[PET-OMat-S+D3(BJ) (machine-learned potential)] pyrite-type magnesium ditelluride [Pa-3], biaxial ε∥ = -1.5%, (111) plane: strain energy = 3.693 meV per atom, average in-plane stress (tensile positive) = -1.414 GPa
[PET-MAD-S 1.6 (machine-learned potential)] rutile titanium dioxide [P42/mnm]: elastic stiffness coefficient c44 = 122.2 GPa, Poisson's ratio (Voigt–Reuss–Hill average) = 0.270, polycrystalline longitudinal sound velocity = 9.378 km s⁻¹, isotropic aggregate VS = 5.268 km s⁻¹, elastic Debye temperature θD = 799.5 K [measured: C44 = 124 GPa (rutile, 298 K), Poisson's ratio = 0.27 (rutile, ceramic, fully dense), longitudinal speed of sound = 9.26 km/s (Voigt-Reuss-Hill average of measured elastic constants), transverse speed of sound = 5.15 km/s (rutile, polycrystal), Debye temperature = 760 K (rutile)]
[HSE06@PBE] ZrSnS4, 2D sheet: computed band gap = 1.22 eV
[PBE+D3(BJ)] ordered In0.75Ga0.25Te0.5Se0.5 [P3m1]: unit-cell parameter a = 4.120 Å, c-axis lattice parameter = 16.82 Å, calculated density = 5.558 g cm⁻³, ⟨dNN⟩ = 2.699 Å, minimum first-shell distance around Ga = 2.624 Å, longest Ga bond length in the first coordination shell = 2.692 Å
[AM05] TiTaSiGe [Pmmm], +2% axial strain in the [100] direction: mean density of states in a window of roughly ±0.2 eV centred on EF = 0.503 states/eV per atom
[GGA-PBEsol] yttrium oxychloride, 2D sheet: computed band gap = 4.97 eV
[PW91] HfBiCl, 2D sheet, +3% equibiaxial in-plane strain: mean density of states in a window of roughly ±0.2 eV centred on EF = 0.610 states/eV per atom, average in-plane stress σ2D (+ tensile, − compressive) = 2.526 N/m
[GGA-PBE] CoAuSi4 [R-3m], +1.6% (10-10) biaxial strain, out-of-plane dimension fixed: mean density of states in a window of roughly ±0.2 eV centred on EF = 0.372 states/eV per atom, average in-plane stress (tensile positive) = 4.161 GPa
[r²SCAN] gaspéite (nickel carbonate), biaxial ε∥ = +1%, (0001) plane: V/N = 9.0 Å^3/atom [measured: unstrained NiCO3 (R-3c): volume = 9.05 Å³/atom (diffraction)]
[PET-MAD-S 1.6 (machine-learned potential)] Cs2PbSnCl6 [P4/mmm]: elastic stiffness coefficient c44 = 5.59 GPa
[r²SCAN] normal spinel magnesium orthotitanate: total (electronic + ionic) dielectric constant = 9.6 [measured: static permittivity = 16 (ceramic)]
[r²SCAN] Ag5NiSn2 [Pmm2], under an applied pressure of 12 GPa: V/N = 16.1 Å^3/atom
[GGA-PBEsol] ordered In0.5Ga0.5Sb [P3m1], -2.4% axial strain in the [11-20] direction: unit-cell parameter a = 4.446 Å, c-axis lattice parameter = 7.364 Å, calculated density = 5.734 g cm⁻³, ⟨dNN⟩ = 2.683 Å, minimum first-shell distance around Ga = 2.652 Å, longest Ga bond length in the first coordination shell = 2.698 Å
[PET-OMat-S (machine-learned potential)] cuprite-type silver oxide, under uniaxial strain of +1.6% in the [110] direction, other dimensions fixed (remark: without LO-TO splitting): highest-frequency Γ mode without LO–TO splitting = 501 cm⁻¹ [measured: unstrained Ag2O (Pn-3m): highest zone-centre phonon = 540 cm⁻¹ (powder, 300 K, far-infrared absorption)]
[SCC-DFTB (tight binding)] Ag [R-3m]: mean density of states in a window of roughly ±0.2 eV centred on EF = 0.350 states/eV per atom, average vF = 10.95 10⁵ m/s, energy difference ΔE with respect to the P63/mmc phase = 0.88 meV per atom
[r²SCAN] ordered In0.5Ga0.5Se, 2D sheet, +1.5% equibiaxial in-plane strain (remark: doubtful): CBM depth below vacuum = 4.39 eV